Simulation summary

We ran r2SCAN on CuAlSeS (#24) and found that its E_f is -0.9 eV/atom.
We ran r2SCAN on MgSb2O4 (#135) and found that its ion-clamped dielectric constant is 4.21, its min. optical phonon freq. (Γ point) is 57 1/cm, its max. Gamma-point phonon frequency (incl. LO/TO splitting) is 751 1/cm and its mean polar phonon frequency is 170 1/cm.
When LiScCu2 (#225) (wavelength: 633, thickness: 10) is calculated with PBE, the chroma √(a*² + b*²) is 1, the solar absorptance αs (flat surface) is 33 %, the luminous transmittance in daylight (10 nm film) is 43 %, the bandwidth of hyperbolic dispersion is 0.00 eV, the ΔR between polarizations at 633 nm is 0 points and the volume-normalized absorption cross-section of a small spherical particle in water, averaged over λ = 400–700 nm is 30.2 μm² per μm³.
When CsNbWO6 (#9) is calculated with r2SCAN, the density is 5.92 g/cm³, the decomposition energy ΔEd (compound minus competing phases) is -43 meV per atom and the E_coh is 6.20 eV/atom.
When Mg2RhPd (Fm-3m) is calculated with r2SCAN, the density is 7.06 g/cm³, the decomposition energy ΔEd (compound minus competing phases) is -6 meV per atom and the DOS(EF) is 0.24 per eV per atom.
We ran PBEsol on YMgAl (#189) and found that its mean atomic volume is 23 A^3/atom.
We ran r2SCAN on NbTcRhGa (#216) and found that its magnetization M is 0.0 μB per atom.
When CuSe2Cl (#14) is calculated with HSE06, the calculated Eg (direct) is 1.65 eV. Experimentally, it has an optical gap of 1.6 eV (single crystal, 298 K, spectral reflectance).
When orthorhombic perovskite CdTiO3 (#62) is calculated with r2SCAN with independent particles and HSE06's gap, at 589 nm, the optical birefringence at λ = 589 nm (provided ħω is below the direct bandgap) is 0.021 and the n at 589 nm (for ħω < direct Eg) is 2.47.
When Li2Ti(BO3)2 (#148) is calculated with HSE06, of the electrons alone, at long wavelengths, the double refraction is 0.163 and the optical index n is 1.865.
We ran HSE06 on CuGa3As2Se2 (#115) and found that its magnetization M is 0.0 μB per atom.
When Na2PtSe2 (Cmc21) is calculated with r2SCAN, the E_f is -1.0 eV/atom.
We ran HSE06 on Na5As2H (#38) and found that its calculated bandgap energy is 1.1 eV.
We ran r2SCAN on Ca3PbS (#221) and found that its E_f is -1.3 eV/atom.
When In2NbS2 (#160) (wavelength: 633, thickness: 10) is calculated with r2SCAN, the minimum plasma frequency over polarization directions is 1.32 eV, the transparency bandwidth above the lowest plasmon energy is 0.00 eV, the optical reflectance for 633 nm light is 66 %, the LSPR quality factor −ε′/ε″ (λ = 633 nm) is 0.46, the CIELAB L* is 78 and the redness (a*) is 9.
When LiCuGa (#194) is calculated with r2SCAN, for the best-conducting or the mean polarisation, the lowest plasmon resonance energy (max-conductivity or avg. polarization) is 13.85 eV.
We ran r2SCAN on Ca2HoSbO6 (#7) and found that its shear modulus μ is 67 GPa and its Young's modulus is 173 GPa.
When CaGa2P2 (#194) is calculated with r2SCAN, the magnetization M is 0.0 μB per atom.
We ran r2SCAN on Li7Cr2O6F3 (#12) and found that its maximum local moment m_max is 1.64 Bohr magnetons, its Js is 0.00 T and its E(lowest non-FM order) − E(FM) is -11 meV per magnetic atom.
When ZrI2 (#194) is calculated with HSE06+D3, the calculated bandgap energy is 0.7 eV. In experiments on ZrI2 (α (β-MoTe2 type), P21/m), the band gap is 0.1 eV (approximate, electrical).
We ran r2SCAN+rVV10 with independent particles and HSE06's gap, where absorption reaches 1 per μm on Ga3SbTe2 (#156) and found that its E(α = 1 μm⁻¹) is 0.83 eV.
When ThZnGa (Immm) is calculated with r2SCAN+rVV10, the solar absorptance αs (flat surface) is 44 %, the LSPR quality factor −ε′/ε″ (λ = 633 nm) is 0.00, the optical reflectance for 633 nm light is 55 %, the luminous transmittance in daylight (10 nm film) is 20 % and the ΔR between polarizations at 633 nm is 7 points.
When PbGa2O4 (#40) (temperature: 200) is calculated with Boltzmann equation in r2SCAN, the BTE-calculated mean phonon thermal conductivity κph at 200 K using the r²SCAN functional is 1.56 W m-1 K-1.
When B1 LiCl is calculated with HSE06, the mean atomic volume is 17 A^3/atom. Measurements on it find a volume of 17.00 Å³/atom (diffraction).
When SrPtP (#187) is calculated with PBEsol, the relative temperature coefficient of the electron-phonon resistivity, d(ln ρ)/dT, at 300 K is 0.36 % per K.
When CsTlTe2 (#119) is calculated with r2SCAN, the ion-clamped dielectric constant is 8.27.
When ThOs3C (Pm-3m) is calculated with PBEsol, the phonon-limited resistivity along the most conductive direction at 300 K is 13.17 uOhm cm, the electrical resistivity anisotropy ratio (max/min) is 1.00, the phonon-limited electrical resistivity at 77 K from the Ziman formula is 2.50 uOhm cm, the relative temperature coefficient of the electron-phonon resistivity, d(ln ρ)/dT, at 300 K is 0.35 % per K, the Drude transport lifetime τtr at T = 300 K is 15.4 fs and the Drude plasma frequency ωp from PBEsol is 4.92 eV.
When RbMgScF6 (#216) (temperature: 300) is calculated with Boltzmann equation in PET-MAD (on a structure that the potential relaxed and DFT didn't), the phonon mean free path at 50% cumulative lattice thermal conductivity at 300 K (BTE, machine-learning potential) is 6.5 nm.
We ran r2SCAN+rVV10 on Ba2La2N3Br (#166) and found that its density is 6.13 g/cm³, its decomposition energy ΔEd (compound minus competing phases) is 41 meV per atom and its E_coh is 5.10 eV/atom.
We ran r2SCAN+rVV10 on Sc3BeN (#221) and found that its E_f is -0.9 eV/atom.
We ran PBEsol on Li2V8Au3H7 (#107) and found that its magnetization M is 0.0 μB per atom.
We ran r2SCAN on β-PbF2 and found that its E_f is -2.6 eV/atom. As measured, PbF2 (Fm-3m) has a formation enthalpy of -675.99 kJ/mol (beta, 298.15 K).